Computed values

Compound; Space group; Case; Theory; Remark; Result; experiment
Ba4H4At3Br; I4mm, tetragonal; -; PBEsol; without LO-TO splitting; highest-frequency Γ mode without LO–TO splitting 866 cm-1; -
CsRbCa2As2; P4mm, tetragonal; -; PBEsol; -; electron band mass 0.22 m_e; -
rhombohedral BaTiO3; R3m; +1.6% biaxial strain in the (11-20) plane, other dimensions held; MACE-MPA-0 (machine-learned potential); -; "strain-induced change in total energy 4.954 meV per atom; average in-plane normal stress (+ tensile, − compressive) 3.456 GPa"; -
Cd4Hg2STe5; P3m1; -1% biaxial strain in the (0001) plane; PET-OMAD-S (machine-learned potential); -; "strain-induced change in total energy 1.400 meV per atom; average in-plane normal stress (+ tensile, − compressive) -0.691 GPa"; -
Zr2Pt2Se7Te; P3m1, trigonal; uniaxially strained by +1% along [1-100]; r2SCAN+D3(BJ); -; cell volume per atom 24.0 Å³/atom; -
CaZnO2; I41/amd; -; PBEsol; -; wavenumber of the lowest-lying optical phonon at the Brillouin zone centre (negative if imaginary) -124.8 cm-1; -
AlTiPt6; P4/mmm, tetragonal; -; SevenNet-0 (machine-learned potential); -; cell volume per atom 15.3 Å³/atom; -
TiPd2; I4/mmm, tetragonal; uniaxially strained by +1% along [100]; PBEsol; -; "density of states N(E) averaged over approximately EF ± 0.2 eV 0.665 states/eV per atom; average electron speed at the Fermi level 3.288 10⁵ m/s; σ (uniaxial, tension positive) -2.621 GPa"; -
Ni2In; Fd-3m; -; PBEsol; doubtful; 300 K electron mean free path 2.728 nm; -
In2NP; P3m1; -; PBEsol; -; cell volume per atom 20.1 Å³/atom; -
Ag2ZnSiO4; Pc, monoclinic; -; PET-MAD-S 1.6 (machine-learned potential); -; cell volume per atom 13.0 Å³/atom; volume 12.98 Å³/atom (diffraction)
CaZr2Ir2; I4/mmm; +3% biaxial strain in the (001) plane; r²SCAN; -; cell volume per atom 23.0 Å³/atom; -
Ir2SnPb3; Pn-3m, cubic; shear strain of +3% between the [001] and [110] directions; r²SCAN; "doubtful: the k-mesh, or the interpolation on it, may be too coarse; without LO-TO splitting"; highest-frequency Γ mode without LO–TO splitting 140 cm-1; -
Ag2Al2Se3Te; C2; -; PBEsol; doubtful; static εr 10.1; -
Ta3P5; Cmcm; -1.5% biaxial strain in the (010) plane; TM; -; "density of states N(E) averaged over approximately EF ± 0.4 eV 0.542 states/eV per atom; strain-induced change in total energy 4.225 meV per atom; average in-plane normal stress (+ tensile, − compressive) -2.674 GPa"; -
K2TeBr4I2; I4/m, tetragonal; -; PBEsol; -; "direction-averaged hole mass mh (harmonic mean) 1.037 m_e; G_VRH 5.31 GPa; Hill-averaged Young's modulus 13.78 GPa; C11 16.63 GPa; C12 5.09 GPa"; -